When scandium gallium nitride (ScGaN2) (P3m1) is calculated with GGA-PBE, the average electron effective mass is 0.21 mₑ.
When 1T-titanium disulphide (+2% biaxial (0001) strain at constant perpendicular cell length) is calculated with r2SCAN+rVV10, the calculated direct gap E_g,dir is 0.635 eV.
We ran SevenNet-l3i5 (machine-learned potential) on TaNb3Se8 (C2/m) (at 5 GPa) and found that its volume is 21.3 Å^3/atom.
When ZnGeN2 (R3m) is calculated with LDA (remark: without LO-TO splitting), the highest Γ-point phonon frequency is 787 cm⁻¹. When ZnGeN2 (Pna21) is measured, the highest zone-centre phonon is 785.9 cm⁻¹ (single crystal, polarized micro-Raman).